ordered Ga0.5Al0.5P0.5Sb0.5 (space group Pmm2, no. 25) by HSE06 (remark: doubtful: it includes the strain energy of another functional's geometry) → E_f -0.4 eV/atom
RuTi (space group Cmmm, no. 65) by SG4 → density of electronic states g(E) within roughly 0.4 eV on either side of the Fermi level 0.852 states/eV per atom, directionally averaged bare plasma frequency 6.905 eV, ρ × λ (directional average) 6.499 10⁻¹⁶ Ω m²
silver(II) sulfate (space group P-1, no. 2), +3% (010) biaxial strain, out-of-plane dimension fixed by PBEsol (remark: without LO-TO splitting) → highest Γ-point phonon frequency 1075 cm-1; vs experiment: unstrained AgSO4 (beta, monoclinic CuSO4-related, P21/c): highest zone-centre phonon 1184 cm⁻¹ (powder, Raman spectroscopy)
La2Ni2Sn (space group Immm, no. 71) by optB88-vdW (remark: doubtful: it includes the strain energy of another functional's geometry) → E_f -0.6 eV/atom